First-principles data

## ordered Cd0.125Hg0.875Te (Cm)
CAM-B3LYP results
computed widest gap near the Fermi level: 2.066 eV
computed gap between filled and empty levels: 2.066 eV

## B2O6RaSn (R-3), neutral radium vacancy (V_Ra), 40 atoms per supercell
PBEsol0 results
computed widest gap near the Fermi level: 4.848 eV
net spin moment of the cell: 2 μB
largest spin moment on one atom: 0.150 μB

## stannite-type copper zinc germanium sulfide, chromium at the zinc position (Cr_Zn), site fraction 1/5
HSE06 results
computed widest gap near the Fermi level: 1.551 eV
computed gap between filled and empty levels: 1.551 eV
net spin moment of the cell: 4 μB
largest spin moment on one atom: 3.488 μB
experiment: undoped Cu2ZnGeS4 (stannite, I-42m): band gap 2.25 eV (300 K, direct)

## AgSe3SrY (Cmcm), sulfur at the selenium position (S_Se) (5-fold site), site fraction 1/18
HSEsol results
computed widest gap near the Fermi level: 2.263 eV
computed gap between filled and empty levels: 2.263 eV

## ordered Mg0.5Hg0.5Te (P-4m2)
DSH results
computed widest gap near the Fermi level: 1.656 eV
computed gap between filled and empty levels: 1.656 eV

## ordered In0.75Ga0.25Se (P1), neutral gallium vacancy (V_Ga) (site 1 of 2), 32 atoms per supercell
rVV10 results
computed widest gap near the Fermi level: 0.234 eV
computed gap between filled and empty levels: 0.000 eV

## Hg2Zn2S3Se (Pm), neutral S vacancy (site 3 of 3), 32-atom cell
HSE06 results
computed widest gap near the Fermi level: 1.988 eV
computed gap between filled and empty levels: 1.988 eV

## As6GaIn5 (P3m1), nitrogen at the arsenic position (N_As) (site 6 of 6), site fraction 1/18
r2SCAN0 results
computed widest gap near the Fermi level: 0.871 eV
computed gap between filled and empty levels: 0.871 eV

## thortveitite-type indium disilicate, mercury at the indium position (Hg_In), site fraction 1/6
r2SCAN+rVV10 results
computed widest gap near the Fermi level: 2.722 eV
computed gap between filled and empty levels: 0.336 eV

## Ga2O4Sn (Ama2), neutral tin vacancy (V_Sn), 42 atoms per supercell
r2SCAN+D3(BJ)-ATM results
remark: doubtful
computed widest gap near the Fermi level: 1.677 eV

## ClCuH3N (I2_13), neutral copper vacancy (V_Cu), 48 atoms per supercell
LDA results
computed widest gap near the Fermi level: 2.558 eV
computed gap between filled and empty levels: 0.000 eV

## BrCa2H3 (P-3m1), neutral calcium vacancy (V_Ca), 54 atoms per supercell
LDA results
remark: doubtful: the cell, or its vacuum, may be too small for this result
computed widest gap near the Fermi level: 2.684 eV
computed gap between filled and empty levels: 2.684 eV

## delafossite CuO2Sc (R-3m)
DSH results
computed widest gap near the Fermi level: 4.522 eV
computed gap between filled and empty levels: 4.522 eV
experiment: optical gap 3.88 eV (3-layer polytype, powder, UV-vis absorption spectra)

## InSiTe3 (P-31m), ruthenium at the tellurium position (Ru_Te), x_Ru = 5.56%
HSE06 results
computed widest gap near the Fermi level: 0.354 eV
computed gap between filled and empty levels: 0.000 eV

## orthorhombic silicon disulfide (Ibam)
HSE06 results
computed widest gap near the Fermi level: 3.883 eV
computed gap between filled and empty levels: 3.883 eV

## galena (lead sulfide), palladium at the lead position (Pd_Pb), site fraction 1/16
HSE06 results
computed widest gap near the Fermi level: 0.368 eV
computed gap between filled and empty levels: 0.000 eV
experiment: undoped PbS (NaCl type, Fm-3m): band gap 0.42 eV (300 K, direct)